With DFT-HSE06, we obtain for Ti4NiAg in P4/mmm a mean atomic volume of 15.8 A^3/atom.

Calculations on Sc$_{2}$Pd$_{2}$Pb in P4/mbm with DFT-HSE06 yield a mean atomic volume of 19.5 A^3/atom.

With DFT-r2SCAN, we obtain for CaNiSiGe$_{2}$ in I4mm a mean atomic volume of 17.4 A^3/atom.

With DFT-r2SCAN, we obtain for Ba$_{2}$MgS$_{2}$I$_{2}$ in I4/mmm a mean atomic volume of 32.1 A^3/atom.

With DFT-HSE06, we obtain for PbSnSSe in R3m a mean atomic volume of 27.1 A^3/atom.

With DFT-PBEsol, we obtain for WSiC$_{2}$ in R3m a mean atomic volume of 11.5 A^3/atom.

With DFT-r2SCAN, we obtain for Ba$_{2}$Ag in Pnma a mean atomic volume of 47.3 A^3/atom.

Calculations on HfTiZrS3Se3 in R3 with r²SCAN+D3(BJ) yield a mean atomic volume of 22.7 A^3/atom.

With DFT-PBEsol, we obtain for Ca$_{4}$PdPt$_{3}$In$_{2}$ in P1 a mean atomic volume of 22.1 A^3/atom.

With r²SCAN+rVV10+SOC, we obtain for NaRaIrH$_{6}$ in F$\bar{4}$3m a mean atomic volume of 13.8 A^3/atom.

With DFT-PBEsol, we obtain for magnesium orthogermanate in R$\bar{3}$ a mean atomic volume of 13.4 A^3/atom. Experiment gives Mg2GeO4 (Fd-3m) a volume of 10.01 Å³/atom (diffraction).

With DFT-PBEsol, we obtain for K2Na2HgAs2 in R-3m a mean atomic volume of 32.8 A^3/atom.

Calculations on KNa$_{2}$Sb in Fm$\bar{3}$m with MACE-MPA-0 (machine-learned potential) yield a mean atomic volume of 28.8 A^3/atom.

Calculations on BeMg2Te2Se in Cm with DFT-PBEsol yield a mean atomic volume of 27.1 A^3/atom.

With rev-vdW-DF2, we obtain for MoW$_{2}$VSe$_{5}$Te$_{3}$ in Pm a mean atomic volume of 22.4 A^3/atom.

With r²SCAN+SOC, we obtain for Ti3MoZn2 in Cmmm a mean atomic volume of 15.5 A^3/atom.

Calculations on NaSr$_{2}$O$_{6}$I in Fm$\bar{3}$m with DFT-PBEsol yield a mean atomic volume of 13.6 A^3/atom.

Calculations on GaAl$_{4}$PAs$_{4}$ in Imm2 with DFT-HSE06 yield a mean atomic volume of 22.4 A^3/atom.

With DFT-r2SCAN, we obtain for Y$_{6}$Ga$_{2}$Se$_{9}$S$_{3}$ in P1 a mean atomic volume of 25.3 A^3/atom.

With PET-MAD-S 1.6 (machine-learned potential), we obtain for Ir$_{3}$Rh in Pm$\bar{3}$m a mean atomic volume of 14.1 A^3/atom.

With MACE-MPA-0 (machine-learned potential), we obtain for CoIrIn$_{4}$ in I422 a mean atomic volume of 19.8 A^3/atom.

With SevenNet-l3i5 (machine-learned potential), we obtain for Ba$_{3}$CaAg$_{4}$Se$_{2}$Te$_{2}$F$_{4}$ in I4mm a mean atomic volume of 23.7 A^3/atom.

Calculations on Hf4ZrTi3O4 in Cm with DFT-PBEsol yield a mean atomic volume of 14.0 A^3/atom.

With DFT (LDA), we obtain for HgB$_{2}$C$_{8}$N$_{8}$ in P$\bar{3}$m1 a mean atomic volume of 15.6 A^3/atom.